Computed values

Within LDA (VWN), monoclinic PtSnS2Se2 in C2/m, monoclinic is found to have a computed band gap of 0.00 eV.

Within PBE0@PBE, Mo2S3Se in P21/m (+1.5% uniaxial strain along [010], other dimensions held) is found to have a computed band gap of 1.85 eV. Measurements on Mo2S3Se (alloy, P63/mmc) find an optical gap of 1.79 eV (1 layer, photoluminescence).

zinc-blende SiGe in F-43m was studied in HSE06, where its computed band gap equals 1.09 eV. As measured, Si0.5Ge0.5 (alloy, amorphous) has an optical gap of 1.45 eV (film, hydrogenated a-Si,Ge:H, about 50 at.% Ge, glow discharge, Tauc plot).

Within PBEsol, tetragonal ordered Hf0.25Zr0.75O2 in P-4m2, tetragonal is found to have a computed band gap of 4.10 eV.